DFT results

| Formula | Symmetry | Theory | Result | expt. |
|---|---|---|---|---|
| Na6MnCl8 | Fm-3m | DFT-PBE | calculated band gap 2.56 eV | - |
| Sr2MnTeO6 | R-3 | r2SCAN+U | formation energy -2.42 eV atom⁻¹ | - |
| ZnCr2TeSe3 | Imm2 | DFT (r2SCAN) | total magnetic moment per atom 0.00 μB per atom | - |
| CsCl-type lithium auride | Pm-3m | DFT-PBE | total magnetic moment per atom 0.00 μB per atom | - |
| WO2Cl | C2/m | DFT (r2SCAN) | calculated density 5.76 g/cc; E_hull (compound itself excluded from the hull) 121 meV atom⁻¹; cohesive energy 5.53 eV atom⁻¹ | - |
| beryllium tungstate | P21/c | DFT (r2SCAN) | calculated density 4.44 g/cc; E_hull (compound itself excluded from the hull) 48 meV atom⁻¹; cohesive energy 6.34 eV atom⁻¹ | - |
| NbAuAl | P-6m2 | DFT (r2SCAN) | bulk modulus B 169 GPa | - |
| distrontium nitride | R-3m | r2SCAN+rVV10 | formation energy -0.72 eV atom⁻¹ | - |
| MgNiTc2O6 | R3 | r2SCAN+U | mean atomic volume 10.5 Å³/atom | - |
| cubic perovskite strontium cobaltate | Pm-3m | DFT-PBE | mean atomic volume 11.2 Å³/atom | volume = 11.23 Å³/atom (diffraction) |
| LiSrN | P42/mmc | DFT (r2SCAN) | calculated density 3.34 g/cc; E_hull (compound itself excluded from the hull) -16 meV atom⁻¹; cohesive energy 3.33 eV atom⁻¹ | - |
| Ba2ThP2 | R-3m | r2SCAN+rVV10 | formation energy -1.30 eV atom⁻¹ | - |